DFT results

Compound	Symmetry	experiment	Theory	Result
tetragonal CdMoTeO₆	P-42₁m	-	vdW-DF-cx	formation energy -1.6 eV per atom
Pd2TiIn	Fm-3m	a = 6.365 Å	B3LYP	lattice constant a 6.501 Å
ferberite (FeWO4)	P2/c	formation enthalpy -1184 kJ/mol, or -2.0455 eV/atom (298 K)	hybrid DFT (HSE06)	formation energy -2.0 eV per atom
B$_{3}$Ba$_{5}$FO$_{9}$	Pnma, orthorhombic	optical gap 5.3 eV (orthorhombic, Sr5(BO3)3F type, single crystal, 300 K, optical absorption)	AM05	calculated band gap 4.2 eV
rock-salt ClLi	-	static permittivity 11.95	DFT (PBE)	static dielectric constant 16
B2 HfRu	Pm$\bar{3}$m, cubic	a = 3.225 Å (diffraction)	r2SCAN+D3	lattice constant a 3.218 Å
rock-salt NZr	Fm$\bar{3}$m, cubic	a = 4.567 Å (NaCl type)	DFT (PBEsol)	lattice constant a 4.552 Å
CuRb$_{2}$S$_{4}$V	Fddd, orthorhombic	a = 5.448, b = 13.31, c = 23.431 Å (X-ray diffraction, on the paper's own axes)	rVV10	lattice constant a 5.466 Å; lattice constant b 13.260 Å; lattice constant c 23.187 Å